Computed values

BaLa3Ga4 (Pmmn); r²SCAN+rVV10; largest atomic magnetic moment: 0.06 Bohr magnetons; magnetisation μ0M: 0.01 T; magnitude of the spin polarisation of the Fermi-level density of states: 17 %
tungsten iron boride W3FeB3 (Cmcm); r²SCAN; mean atomic volume: 10.3 Å³ per atom
Ge3P2Se3 (R3m); r²SCAN+D4; density: 4.70 g/cm3; energy relative to the most stable decomposition products: 222 meV/atom
MgZnGaS3Cl (Pc); r²SCAN; ε_elec from r2SCAN: 4.26
CoGe (P-62m), (11-21) surface, no spin; r²SCAN; γ_surf: 1.75 J m-2
lithium hafnium nitride Li2Hf3N4 (R-3m), (0001) surface; r²SCAN; γ_surf: 0.38 J m-2
lutetium zirconium nitride Lu4Zr15N20 (R-3m); a learned potential, on a structure that the potential relaxed and DFT didn't; equilibrium volume V0 from ML force field relaxation only (no DFT relaxation): 12.19 Å³ per atom; formation energy from a machine-learning potential on its own relaxed structure without DFT relaxation: -1.852 eV atom⁻¹; MLIP energy above competing phases (MLIP-relaxed structure, no DFT relaxation): 60 meV/atom
calcium copper antimonide CaCuSb (P6_3/mmc), (10-12) surface; r²SCAN; work function Φ: 3.46 eV
silver tin phosphide Ag3Sn5P6 (I-42m); DD-RSH-CAM with spin-orbit coupling; calculated DD-RSH-CAM Eg(min. direct) − Eg(fundamental): 0.08 eV
Co16MoO4(TeO6)4(TeO3)3 (P1); r²SCAN+U+rVV10; K0: 62 GPa
lithium strontium titanium nitride LiSr2TiN3 (P4/nmm); r²SCAN; mean atomic volume: 14.6 Å³ per atom
Tl2VO4(AsO4) (I-4m2); HSE; calculated VBM–CBM gap: 2.54 eV
CsAl3Sb2Te2 (P4_2/mmc); r²SCAN+rVV10; density: 4.50 g/cm3; energy relative to the most stable decomposition products: 32 meV/atom; cohesive energy (E_coh): 3.40 eV atom⁻¹
cesium tantalum tungsten sulfide Cs2Ta2W9S22 (Amm2); optB88-vdW; mean atomic volume: 25.3 Å³ per atom
calcium magnesium telluride CaMgTe2 (P-3m1); r²SCAN+rVV10; net spin moment: 0.00 μB per atom
CaY3MgInSe8 (Pmc21), (102) surface; r²SCAN+rVV10; γ_surf: 0.72 J m-2
HfGe2O6 (Pbcn); r²SCAN; density: 7.85 g/cm3; energy relative to the most stable decomposition products: 32 meV/atom; cohesive energy (E_coh): 5.91 eV atom⁻¹
zirconium lead oxide Zr5Pb3O (P6_3/mcm), (0001) surface; r²SCAN; work function Φ: 3.31 eV
FePd13 (C2/m), (100) surface; r²SCAN; work function Φ: 4.86 eV
Re7CN2 (P3m1); r²SCAN; shear modulus G: 238 GPa; elastic modulus: 600 GPa
LaBC7 (Cmcm); r²SCAN; E_f: -0.14 eV atom⁻¹
SnIr2Te2S (P2_1/c), (001) surface; r²SCAN; r2SCAN-calculated energy of nondissociative adsorption of CH4: -0.13 eV
ordered Ni3Ge0.5Si0.5 (P4/mmm), (001) surface; RPBE; ΔE_O (RPBE): -0.35 eV; RPBE-calculated adsorption energy E_ads for CO: -1.84 eV; ΔE(*O) − ΔE(*CO) (GGA-RPBE): 1.49 eV
monoclinic magnesium wolframate; r²SCAN; mean atomic volume: 10.9 Å³ per atom [experimental value: volume = 11.00 Å³/atom (diffraction)]
sodium cadmium oxide Na2CdO2 (C2/c); r²SCAN; E_f: -1.35 eV atom⁻¹
ScHfO3F (P21/c); HSE; calculated smallest direct gap: 5.54 eV
LuZrGa4 intermetallic (I-4m2), (118) surface; r²SCAN; work function Φ: 4.00 eV
barium lanthanum oxide BaLa2O4 (Fd-3m); r²SCAN; shear modulus G: 28 GPa; elastic modulus: 76 GPa
Al7P5Se3 (P3m1); r²SCAN+rVV10; net spin moment: 0.00 μB per atom
chalcopyrite silver aluminium diselenide; r²SCAN; net spin moment: 0.00 μB per atom
PbCdTeO6 (C2), V(O)× defect; r²SCAN; change in net spin moment caused by a single vacancy: 0.00 Bohr magnetons
lithium copper aluminum sulfide LiCuAl2S4 (P2_1); DD-RSH-CAM with spin-orbit coupling; calculated DD-RSH-CAM Eg(min. direct) − Eg(fundamental): 0.01 eV